Compound & Space group & Case & Method & Remark & Result & lab value \\
\hline
hexagonal HfLuN & P-6m2 & on the lattice of ScHfN & LDA & - & DOS near E$_{F}$ (about ±0.2 eV) 0.355 states/eV per atom & - \\
Pd4ZnGaP & P4/mmm & - & PBEsol & - & bulk modulus 171 GPa & - \\
monoclinic V$_{2}$Rb$_{2}$Br$_{3}$Cl$_{3}$ & Pm & - & HSE06 & not the ground state & magnetic moment per atom 0.60 μB per atom & - \\
monoclinic Cd$_{2}$Cs$_{2}$SSe$_{2}$ & C2/m & +1% biaxial strain in the (100) plane & RS-DDH & - & computed E$_{gap}$ 2.87 eV & - \\
KNaIn2Br4 & P2/m & - & r²SCAN & - & volume 34.0 Å³/atom & - \\
argutite (GeO$_{2}$) & - & -1% uniaxial strain along [110] & r2SCAN+D3(BJ) & - & volume 9.2 Å³/atom & unstrained GeO2 (P42/mnm): volume = 9.26 Å³/atom (diffraction) \\
Ni4Au & R-3m & at 4 GPa & PBEsol+DMFT & - & maximum long-time d-shell magnetic moment in the paramagnetic phase 0.391 μB; instantaneous d-shell moment (maximum over sites) 1.040 μB; quasiparticle mass enhancement factor m*/m$_{b}$ 2.638 & - \\
tetragonal Cu$_{2}$Zr$_{8}$InMg & I4/mmm & - & LDA (VWN) & - & computed E$_{gap}$ 0.00 eV & - \\
rhombohedral PbNi$_{5}$ & R32 & - & PBEsol & - & unit cell dimension a 4.471 Å; c-axis length 12.72 Å; crystal density 11.32 g/cc; ⟨d$_{NN}$⟩ 2.521 Å & - \\
Ge4SSeTe2 & R3m & - & HSE06 & - & computed E$_{gap}$ 0.66 eV & - \\
orthorhombic SnGa$_{2}$MgN$_{4}$ & Pmm2 & - & LDA & - & formation energy -0.60 eV/atom & - \\
Hf2N2Se & P63/mmc & - & PBEsol & without LO-TO splitting & ω$_{max}$(Γ) 624 cm-1 & - \\
cubic ReNbTa$_{2}$ & Fm-3m & - & PBEsol+DMFT & - & maximum long-time d-shell magnetic moment in the paramagnetic phase 0.120 μB; instantaneous d-shell moment (maximum over sites) 1.720 μB; quasiparticle mass enhancement factor m*/m$_{b}$ 1.053 & - \\
CaCu2Zn2 & I4/mmm & - & PBEsol & - & lowest q = 0 optical phonon frequency ν$_{opt}$ (minus sign if imaginary) 92.82 cm-1; 300 K lattice-scattering resistivity in the basal plane 8.021 μΩ cm; phonon-limited resistivity along the c axis at 300 K 12.37 μΩ cm; electron-phonon coupling strength λ 0.337; electron mean free path at 300 K 11.77 nm & - \\
trigonal RuPbTeO$_{6}$ & P312 & at 10 GPa & HSE06 & - & relative change in volume ΔV/V$_{0}$ -8.581 % & - \\
orthorhombic PtHfSi & Imm2 & - & r²SCAN & - & volume 16.5 Å³/atom & PtHfSi (Pnma): volume = 15.91 Å³/atom (diffraction) \\